Simulation summary

r2SCAN+rVV10 run on Ca5Pt3Au2As5 (P-6m2) finished: density = 7.99 g/cm³, energy above competing phases = 29 meV/atom, cohesive energy = 4.53 eV/atom, states at Fermi level = 0.46 per eV per atom
r²SCAN run on SrSnS3 (Pnma) finished: electron effective mass = 0.66 m_e
HSE06 with spin-orbit coupling run on ZnGa₂SiP₄ (I-42m) finished: calculated band gap = 2.1 eV
LDA run on YIr (Pm-3m) finished: magnetic moment = 0.0 μB/atom
r2SCAN+rVV10 run on V₂O₅ (Cc) finished: volume = 13 Å³/atom [measured: V2O5 (Pmmn): volume = 12.65 Å³/atom (diffraction)]
r2SCAN+rVV10 run on Na2AuBi (P63/mmc) finished: density = 7.48 g/cm³, energy above competing phases = 71 meV/atom, cohesive energy = 2.50 eV/atom, states at Fermi level = 0.10 per eV per atom
HSE run on Li₂GeTeO₆ (R3) finished: calculated least direct gap = 3.95 eV, density = 5.53 g/cm³ [measured: band gap = 4.65 eV (powder, diffuse reflectance)]
r2SCAN+rVV10 run on NaF (P4₂/mcm) (remark: without LO-TO splitting) finished: highest zone-center phonon = 391 cm-1 [measured: NaF (Fm-3m): highest zone-centre phonon = 250.5 cm⁻¹]
r²SCAN run on Ba(ClO2)(IO3) (Cm), no spin finished: calculated least direct gap = 2.76 eV
r2SCAN+rVV10 run on WOCl₂ (C2/m) finished: least plasma energy over polarisations = 0.46 eV, share of sunlight that a flat surface absorbs = 59 %, plasmonic quality −ε1/ε2 at 633 nm = 0.23, reflectance at 633 nm = 41 %
r2SCAN, harmonic run on LuCdIn₂ (P4/mmm), element: Cd finished: lowest optical phonon at Γ (negative if imaginary) by r2SCAN = 84 cm⁻¹, highest phonon at Γ without the LO shift by r2SCAN = 145 cm⁻¹, lowest phonon among the waves that double the cell (negative if imaginary) by r2SCAN = 43 cm⁻¹, most imaginary phonon (negative, or 0 if there is none) by r2SCAN = 0 cm⁻¹, top of the phonon spectrum by r2SCAN = 157 cm⁻¹, mean phonon frequency by r2SCAN = 96 cm⁻¹
r²SCAN run on MgZnWN₃ (Cc) finished: calculated band gap = 0.0 eV
an independent-particle absorption spectrum (r2SCAN, shifted to HSE06's gap) run on ordered Zr₀.₅Ti₀.₅O₂ (I4₁/amd) finished: photon energy at which absorption reaches 1 per μm = 5.56 eV, electronic permittivity by independent particles = 4.41, long-wave birefringence by independent particles = 0.135, long-wave refractive index by independent particles = 2.10, birefringence at 589 nm, if that lies below the direct gap = 0.145, refractive index at 589 nm, if that lies below the direct gap = 2.15 [measured: Zr0.5Ti0.5O2 (Pbcn): refractive index = 2.2 (film, at 500 nm)]
r2SCAN+rVV10 run on Li₂Te (P4/nmm) finished: formation energy = -1.1 eV/atom [measured: Li2Te (Fm-3m): formation enthalpy = -355.64 kJ/mol (298.15 K)]
r2SCAN+rVV10 run on Cs3PdF5 (P4/mmm) finished: formation energy = -2.4 eV/atom
r2SCAN+rVV10 run on defect chalcopyrite HgGa₂S₄ finished: volume = 22 Å³/atom [measured: volume = 22.21 Å³/atom (diffraction)]
r2SCAN+rVV10 run on LiGeBr3 (P1) finished: density = 3.94 g/cm³, energy above competing phases = 26 meV/atom, cohesive energy = 3.03 eV/atom
r2SCAN+rVV10 run on Tl₂TeO₆ (P321) finished: calculated band gap = 0.2 eV
r2SCAN+rVV10 run on Na2PbPoSe4 (Cmmm) finished: magnetic moment = 0.0 μB/atom
r²SCAN run on BaAgPb (P-6m2) finished: formation energy = -0.5 eV/atom
GGA-PBEsol run on HfTi₄Ta (P6/mmm) finished: rise of pressure for each kelvin at fixed volume and 300 K by PBEsol = 2.98 MPa/K, absolute value of the mean linear thermal expansion at 300 K by PBEsol = 7.6 10⁻⁶/K
r²SCAN run on anti-NiAs-type MoH finished: calculated band gap = 0.0 eV
GGA-PBEsol run on Ra₂CuAsF₂ (P6₃/mmc) finished: formation energy = -2.2 eV/atom
GGA-PBEsol run on D019 Mg₀.₂₅Cd₀.₇₅ finished: product of λ and the phonons' mean square energy = 59 meV², logarithmic mean energy of the phonons that couple = 9.1 meV
GGA-PBEsol run on SrPt₂Cd₄ (P4₂/mnm) finished: mean linear thermal expansion at 300 K in the full quasi-harmonic approximation by PBEsol = 14.9 10⁻⁶/K, share of the other modes' expansion at 300 K that stiffening modes cancel, by PBEsol = 4 %, mismatch with 21 × 10⁻⁶/K of the mean linear thermal expansion at 300 K by PBEsol = 7.5 10⁻⁶/K
a calculation of effective masses (r2SCAN on HSE06's structure, without spin-orbit coupling) run on Lu2CuAuSe4 (P3m1) finished: mean hole mass = 0.89 mₑ, density-of-states mass of the electrons = 0.194 mₑ, electron mass in the lightest direction = 0.205 mₑ, electron mass in the heaviest direction = 0.219 mₑ, electrons' distance to the next band at their edge = 0.66 eV, density-of-states mass of the holes = 2.164 mₑ
HSE06, of the electrons alone, at long wavelengths run on PbO (P4/nmm) finished: birefringence = 0.071, refractive index = 2.210 [measured: size of the birefringence = 0.13 (litharge, at 671 nm, ordinary minus extraordinary index, Li light), refractive index = 2.61 (litharge, average index, visible)]
r²SCAN run on WFeP (Pnma), spin polarisation off finished: density = 12.61 g/cm³, cohesive energy = 5.62 eV/atom, states at Fermi level = 0.604 per eV per atom
r²SCAN run on YRh₃C (Pm-3m) finished: share of sunlight that a flat surface absorbs = 47 %, plasmonic quality −ε1/ε2 at 633 nm = 0.00, reflectance at 633 nm = 51 %, transmittance of daylight through a film 10 nm thick = 15 %
r2SCAN+rVV10 run on BiSbS₂I₂ (Pmn2₁) finished: volume = 30 Å³/atom
a learned potential run on Ta₃SnH₂ (P4₂/mmc) finished: height above the crystal of the lowest other structure that a search finds, as a learned potential, and not DFT, relaxes both = 31 meV per atom
derived from perturbation theory for the dielectric response (r2SCAN) run on BiSeCl (Pnma) finished: largest principal refractive index = 3.17, mean Born charge of Bi = 4.08 e